Y2ScInN4 (C2/m)
functional: HSE03
calculated electronic band gap: 1.8 eV

B2 KCl (110) (Pm-3m), 16.3 Å film
functional: HSE06@PBE
calculated electronic band gap: 5.5 eV
measured: bulk KCl (phase not stated): band gap 8.5 eV (77 K)

Hf2SeS3 (Cm)
functional: HSE06@PBE
calculated electronic band gap: 1.5 eV

rock-salt AgBr (001) (Fm-3m), 11.7 Å film
functional: r2SCAN
calculated electronic band gap: 1.5 eV
measured: bulk AgBr (Fm-3m): band gap 2.8 eV

PtCu3 (110) (Pmmm), 6.5 Å film
functional: PBEsol
calculated electronic band gap: 0.0 eV
measured: bulk PtCu3 (disordered fcc (A1), Fm-3m): band gap 0 eV (metallic, no gap)

Al2NP (P3m1)
functional: HSE06
calculated electronic band gap: 0.3 eV

Mo2SeTe3 (Pmn21), sheet, 1 layer
functional: rev-vdW-DF2
calculated electronic band gap: 1.1 eV

Bi3SbSe2Te4 (Pm), two-dimensional crystal, 2 layers
functional: HSE06@PBE
calculated electronic band gap: 0.7 eV

Au2Ag, slab cut parallel to the (0001) plane, about 14 Å thick ({111} on the underlying cubic axes), with Li for the outermost Au
functional: PBEsol
calculated electronic band gap: 0.0 eV

Pb2Ge2SeS2Te3 (Cm)
functional: LDA
calculated electronic band gap: 0.0 eV

wurtzite ZnTe (P6_3mc)
functional: PBE
calculated electronic band gap: 1.1 eV
measured: ZnTe (P63mc): band gap 2.3 eV (nanostructure, micro-photoluminescence of single nanowires at room temperature)

SnSiO4 (Pmn2_1)
functional: HSE06@PBE
calculated electronic band gap: 3.9 eV

TaSnTe4 (P2/m), two-dimensional crystal, 1 layer
functional: r2SCAN
calculated electronic band gap: 0.0 eV

LiCuClBr (P3m1), (11-20) surface, 3.9 Å film
functional: PBE
calculated electronic band gap: 2.5 eV

chalcopyrite CuInSe2 (I-42d), (110) surface, 8.3 Å film
functional: HSE06
calculated electronic band gap: 1.5 eV
measured: bulk CuInSe2 (I-42d): band gap 1.05 eV (optical absorption)

AgP2 (P2_1/c)
functional: HSE06@PBE
calculated electronic band gap: 1.3 eV